{"compound": "CoIn3", "space_group": "P42/mnm", "method": "PBE", "remark": "doubtful: it includes the strain energy of another functional's geometry", "energy of formation [eV/atom]": 0.01}
{"compound": "NbMo2ReS8", "space_group": "P3m1", "system": "biaxially strained by -3% in the (0001) plane", "method": "rev-vdW-DF2", "volume [Å³/atom]": 17.2}
{"compound": "PdNi5Al6", "space_group": "C2/m", "system": "biaxially strained by +0.75% in the (010) plane", "method": "PBE", "density of states within about 0.4 eV of the Fermi level [states/eV per atom]": 0.413}
{"compound": "Sn6O", "space_group": "P-31m", "method": "PBEsol", "volume [Å³/atom]": 23.6}
{"compound": "Ga4As3Bi", "space_group": "Pmm2", "system": "pressure: 2 GPa", "method": "GFN1-xTB (tight binding)", "volume [Å³/atom]": 26.1}
{"compound": "Ga6Te3Se2S", "system": "two-dimensional (2D) nanosheet, uniaxially strained by +1.5% along a shortest lattice vector", "method": "PBE", "computed band gap [eV]": 1.05}
{"compound": "Heusler Rh2CuSn", "space_group": "Fm-3m", "system": "biaxially strained by +1.2% in the (001) plane", "method": "PBEsol", "density of states within about 0.2 eV of the Fermi level [states/eV per atom]": 0.387, "mean Fermi velocity [10⁵ m/s]": 5.186, "energy relative to the unstrained cell [meV/atom]": 2.258, "mean in-plane stress, positive in tension [GPa]": 2.345}
{"compound": "LaY2LuO6", "space_group": "P3m1", "method": "WC", "remark": "doubtful", "mean electron mass [m_e]": 1.62}
{"compound": "indium(III) telluride (In2Te3)", "system": "two-dimensional (2D) nanosheet", "method": "PBEsol", "mean distance to the nearest neighbour [Å]": 2.912, "height between the outermost atoms [Å]": 6.998, "lattice constant a [Å]": 4.190, "mean distance from the In site to its 6 nearest neighbours [Å]": 2.991}
{"compound": "rhombohedral tungsten disulfide", "system": "biaxially strained by -1.5% in the (0001) plane", "method": "r2SCAN+D3(BJ)", "hole mass (harmonic mean over directions) [m_e]": 0.706, "energy relative to the unstrained cell [meV/atom]": 8.110, "mean in-plane stress, positive in tension [GPa]": -4.930, "experimental value": "WS2 (single layer, P63/mmc): hole mass = 0.4 m_e (monolayer, film, 110 K, ARPES)"}
{"compound": "Ge2SiN4", "space_group": "Pm", "system": "biaxially strained by +3% in the (001) plane", "method": "PBEsol", "mean electron mass [m_e]": 0.31}
{"compound": "NiRhAsBi", "space_group": "P3m1", "method": "SCAN", "computed band gap [eV]": 0.00}
{"compound": "pyrolusite (manganese dioxide)", "method": "optB86b-vdW", "remark": "not the ground state; doubtful", "density of states within about 0.2 eV of the Fermi level [states/eV per atom]": 0.184, "spin polarisation near the Fermi level [%]": 30.55}
{"compound": "LaBiScAlO6", "space_group": "P4/n", "method": "MACE-MPA-0 (machine-learned potential)", "highest zone-centre vibration of the computed cell [cm⁻¹]": 694.4, "energy relative to the I-4 order [meV/atom]": 7.523}
{"compound": "BaMoO2S", "space_group": "P4/mmm", "method": "PBE", "density of states within about 0.2 eV of the Fermi level [states/eV per atom]": 0.451}
{"compound": "ordered PbS0.4Se0.4Te0.2", "space_group": "I4mm", "system": "I4mm configuration, 40% heteroatomic pairs", "method": "PBEsol", "volume [Å³/atom]": 28.8}
{"compound": "MgZnO2", "space_group": "P3m1", "system": "-0.75% biaxial strain in the (0001) plane", "method": "GW (G0W0@PBEsol)", "computed smallest direct gap [eV]": 3.606, "experimental value": "MgZnO2 (alloy, P63mc): band gap = 4.5 eV (film)"}
{"compound": "TaNbCSi", "space_group": "R3m", "method": "r2SCAN", "computed band gap [eV]": 0.00}
{"compound": "KBiHf2O6", "space_group": "Amm2", "method": "HSE06@PBE", "computed smallest direct gap [eV]": 5.377}
{"compound": "ScAlO3", "space_group": "R3", "method": "PET-MAD-S 1.6+D3(BJ) (machine-learned potential)", "volume [Å³/atom]": 9.9, "experimental value": "ScAlO3 (Pnma): volume = 9.30 Å³/atom (293 K, diffraction)"}
{"compound": "AuZn2Sn2", "space_group": "Ccc2", "system": "-0.75% strain applied along the [010] axis", "method": "PBE", "longest distance from Au to its first shell of neighbours [Å]": 2.886, "mean transverse strain [%]": 0.293}
{"compound": "ordered Hf0.5Zr0.5O2", "space_group": "Pc", "method": "HSE06@PBE", "computed smallest direct gap [eV]": 6.248}
{"compound": "ZrSi3O8", "space_group": "C2/m", "method": "PBE", "energy of formation [eV/atom]": -2.62}
{"compound": "Mg3Pb5O8", "space_group": "Imm2", "method": "SevenNet-0 (machine-learned potential)", "remark": "doubtful: it relaxed to a cell whose proportions differ from the given one's by over 8%", "energy of formation [eV/atom]": -1.56}
{"compound": "ε-iron monosilicide", "system": "biaxially strained by -0.5% in the (111) plane", "method": "PBE", "lattice constant a [Å]": 4.437, "density [g/cm³]": 6.382, "mean distance to the nearest neighbour [Å]": 2.273, "shortest distance from Si to its first shell of neighbours [Å]": 2.270, "longest distance from Si to its first shell of neighbours [Å]": 2.763, "strain normal to the (111) plane [%]": 0.280, "experimental value": "unstrained FeSi (P213): density = 6.1 g/cm³; unstrained FeSi (fersilicite, P213): a = 4.48 Å"}
{"compound": "B2 TiRu", "space_group": "Pm-3m", "method": "r2SCAN", "density of states within about 0.2 eV of the Fermi level [states/eV per atom]": 0.223, "mean Fermi velocity [10⁵ m/s]": 7.471}
{"compound": "In3PAs2", "space_group": "Pmm2", "system": "+2% biaxial strain in the (001) plane, other dimensions held", "method": "r2SCAN", "energy relative to the unstrained cell [meV/atom]": 8.905, "mean in-plane stress, positive in tension [GPa]": 2.476}
{"compound": "Re2AgIn", "space_group": "P4/mmm", "method": "PBE", "density of states within about 0.2 eV of the Fermi level [states/eV per atom]": 1.127, "mean Fermi velocity [10⁵ m/s]": 3.995}
{"compound": "Li2CuSb", "space_group": "Fm-3m", "method": "PET-MAD-S 1.6 (machine-learned potential)", "remark": "without LO-TO splitting", "top optical phonon [cm-1]": 353}
{"compound": "ZrFe4Al8", "space_group": "I4/mmm", "system": "alternating spin-up and spin-down (110) planes", "method": "LAK", "density of states within about 0.4 eV of the Fermi level [states/eV per atom]": 0.431, "largest spin moment on one atom [μB]": 2.162}
{"compound": "PbSnTe2", "space_group": "P4/mmm", "method": "vdW-DF", "remark": "without LO-TO splitting", "top optical phonon [cm-1]": 63, "experimental value": "Pb0.5Sn0.5Te (alloy, cubic rocksalt, Fm-3m): highest zone-centre phonon = 41.13 cm⁻¹ (300 K, inelastic neutron scattering)"}
{"compound": "ordered Mg0.25Zn0.75Sn0.5Si0.5N2", "space_group": "C2", "system": "-1.2% strain applied along the [100] axis", "method": "PBE", "mean electron mass [m_e]": 0.19}